{"compound": "cubic MgRhSb(331) surface", "space_group": "F-43m", "method": "DFT-r2SCAN", "surface formation energy [J/m2]": 1.05}
{"compound": "cubic TiSb12O20", "space_group": "I23", "method": "DFT-r2SCAN", "D_calc [g/cm³]": 6.09, "energy relative to competing phases [meV per atom]": 83, "cohesive energy [eV atom⁻¹]": 4.29}
{"compound": "Mn3GeO6", "space_group": "R3", "method": "DFT-HSE06", "theoretical energy band gap [eV]": 2.36}
{"compound": "tetragonal CoNiPt2", "space_group": "P4/mmm", "method": "DFT-r2SCAN", "shear modulus G [GPa]": 104, "elastic modulus (E) [GPa]": 271}
{"compound": "hP12-WB2", "space_group": "P63/mmc", "system": "(10-13) surface", "method": "DFT-r2SCAN", "surface formation energy [J/m2]": 2.50}
{"compound": "rhombohedral ZnIn2SnO6", "space_group": "R3", "method": "DFT-HSE06", "theoretical smallest direct gap [eV]": 3.02}
{"compound": "scheelite-type calcium molybdenum oxide", "method": "AFQMC on the volume (with the RPA's size correction)", "auxiliary-field QMC bulk modulus B [GPa]": 79.1, "AFQMC atomic volume [Å^3/atom]": 12.94, "auxiliary-field quantum Monte Carlo correction to the volume [%]": -0.1, "experiment": "bulk modulus = 80.5 GPa (single crystal, 298 K, Reuss value from single-crystal elastic constants), volume = 12.99 Å³/atom (298 K, diffraction)"}
{"compound": "orthorhombic Ba4S3Cl", "space_group": "Cmmm", "method": "DFT-r2SCAN", "volume per atom [Å^3/atom]": 32.6}
{"compound": "hexagonal LiSrP", "space_group": "P6_3/mmc", "method": "the RPA on formation and cohesion (on r2SCAN's orbitals)", "atomisation energy per atom within the random phase approximation (RPA) [eV atom⁻¹]": 3.25, "E_f (RPA) [eV atom⁻¹]": -1.15}
{"compound": "cubic Gd3YO6", "space_group": "Ia-3", "method": "DFT-HSE06", "E (HSE06) [GPa]": 163, "shear modulus G [GPa]": 62.4, "HSE06 bulk modulus [GPa]": 142}
{"compound": "BaPtI6", "space_group": "R-3", "method": "DFT-r2SCAN", "D_calc [g/cm³]": 5.45, "energy relative to competing phases [meV per atom]": 98, "cohesive energy [eV atom⁻¹]": 2.72}
{"compound": "ilmenite-type ZnMnO3", "method": "r2SCAN+U", "D_calc [g/cm³]": 5.72, "energy relative to competing phases [meV per atom]": 8}
{"compound": "orthorhombic Tl4SeI2", "space_group": "Pbam", "method": "r2SCAN+rVV10", "D_calc [g/cm³]": 7.20, "energy relative to competing phases [meV per atom]": 58, "cohesive energy [eV atom⁻¹]": 2.70}
{"compound": "orthorhombic KDy2Cu3S5", "space_group": "Cmcm", "method": "r2SCAN+rVV10", "shear modulus G [GPa]": 37.1, "elastic modulus (E) [GPa]": 93.5}
{"compound": "orthorhombic Mg2Co5B4", "space_group": "Fmmm", "method": "DFT-r2SCAN", "remark": "the magnetic order is undecided", "magnetic moment per atom [μB/atom]": 0.07}
{"compound": "tetragonal TmTiGe", "space_group": "P4/nmm", "method": "DFT-r2SCAN", "volume per atom [Å^3/atom]": 20.3}
{"compound": "monoclinic La3RuSi3", "space_group": "C2/m", "method": "DFT-r2SCAN", "remark": "the magnetic order is undecided", "highest magnetic moment on any atom [μB]": 0.18, "μ_0M_s [T]": 0.00, "magnitude of the spin polarisation of the Fermi-level density of states [%]": 0.00, "FM stabilisation energy against the most favourable competing order [meV per magnetic atom]": 0.0}
{"compound": "rock-salt SnTe", "space_group": "Fm-3m", "method": "DFT-HSE06", "theoretical energy band gap [eV]": 0.17, "experiment": "band gap = 0.3 eV (NaCl type)"}
{"compound": "MAX-phase Ti2AlN", "method": "DFT-r2SCAN", "theoretical energy band gap [eV]": 0.00, "experiment": "band gap = 0 eV (MAX phase, a metal, no gap)"}
{"compound": "orthorhombic GdFeAl4", "space_group": "Pmma", "method": "DFT-r2SCAN", "shear modulus G [GPa]": 65, "elastic modulus (E) [GPa]": 159}
{"compound": "monoclinic Hf2NiP(100) surface", "space_group": "P2_1/m", "system": "treated as non-magnetic", "method": "DFT-r2SCAN", "work function Φ [eV]": 4.26}
{"compound": "cubic Ba2LuNbO6", "space_group": "Fm-3m", "method": "DFT-r2SCAN", "formation energy from the elements [eV atom⁻¹]": -3.41}
{"compound": "Y4SiS3", "space_group": "I4/mmm", "method": "DFT-r2SCAN", "DOS asymmetry about the Fermi level (excess of states just below over just above) [%]": -9.1, "DOS on the side of EF with fewer states [per eV per atom]": 0.29}
{"compound": "tetragonal YFe2Si2", "space_group": "I4/mmm", "method": "DFT-PBEsol", "bulk modulus B0 [GPa]": 154}